crystal, space group, system, functional, remark, electron-phonon coupling constant λ, electrons' mean free path at 300 K [nm], measured
C54 titanium disilicide, -, -, r2SCAN, -, 0.298, 12.11, -
Pt3In, Cmmm, -, PBEsol, -, 0.202, 12.01, -
ScAuCu, Cmcm, -, r2SCAN, -, 0.262, 10.12, -
Mg2Rh, C2/c, -, r2SCAN, -, 0.272, 11.14, -
AgCu2Al2, Cm, -, r2SCAN, -, 0.307, 20.49, -
ScPtZn, Cmcm, -, r2SCAN, -, 0.291, 9.875, -
Nb6TaAl, Cmmm, -, r2SCAN, -, 1.154, 1.976, -
TaVGe2Si2, C2/m, -, r2SCAN, -, 0.282, 10.84, -
MoTe2, Pnnm, -, PBEsol, doubtful, 0.211, 10.45, -
TiMoSi2, Pmn21, -, r2SCAN, doubtful, 0.284, 6.761, -
Ta3W, Cmcm, on the lattice of V3W, PBEsol, -, 0.480, 9.866, -
RuB2-type osmium diboride, -, +2% (001) biaxial strain, PBEsol, -, 0.566, 5.160, "unstrained OsB2 (orthorhombic, Pmmn): electron–phonon coupling constant 0.41 (ceramic, by McMillan's formula, heat capacity and Tc)"
B31 nickel monosilicide, -, "ε_[001] = -3%, uniaxial", PBEsol, -, 0.192, 17.01, -
Ti2W2C3, Imm2, -, r2SCAN, -, 0.572, 3.756, -
MgYPdRh, F-43m, in the MgYPdAg lattice, PBEsol, -, 0.281, 8.836, -
Sc3ZrN4, Cmmm, -, PBEsol, -, 0.275, 16.45, -
TaSi, P213, -, PBEsol, -, 0.328, 8.369, -
MgZrCuAg, F-43m, in the MgZrAuAg lattice, PBEsol, -, 0.315, 7.211, -
HfNb2WN4, Pmm2, -, r2SCAN, doubtful, 0.141, 14.57, -
IrRh3, Pm-3m, -, r2SCAN, -, 0.437, 6.695, -
Hf2RuRh, Fm-3m, on the lattice of Ti2RuRh, r2SCAN, -, 0.441, 6.981, -
Nb5Mo3, Pmm2, -, r2SCAN, -, 0.443, 8.771, -
CaZn3Ge, I4mm, -, r2SCAN, doubtful: it relaxed to a cell whose proportions differ from the given one's by over 8%, 0.372, 11.72, -
Hf4CN3, Cmmm, -, PBEsol, -, 0.523, 7.907, -
face-centered cubic iridium, -, "ε_[110] = +1.6%, uniaxial", r2SCAN, -, 0.443, 8.163, "unstrained Ir (Fm-3m): electron–phonon coupling constant 0.34 (by McMillan's formula, inverted McMillan formula from Tc and the Debye temperature)"
Ru2PtNi, Cmmm, +2.4% biaxial (100) strain at constant perpendicular cell length, r2SCAN, -, 0.884, 2.421, -
La2AlSi2, Immm, -, r2SCAN, -, 0.677, 3.840, -
ordered Ta1.5Nb0.5C, Pm, -, r2SCAN, -, 0.199, 15.94, -
MgZrPdGa, F-43m, -, r2SCAN, -, 0.647, 3.964, -
Ga2AlN2P, P3m1, +2% biaxial (11-20) strain at constant perpendicular cell length, PBEsol, doubtful, 0.218, 22.92, -
AgTi, Cmme, in the MgTi lattice, PBEsol, -, 1.015, 4.580, -
RuO2, P42/mnm, +3.38% shear strain between [100] and [001], PBEsol, -, 0.873, 4.323, -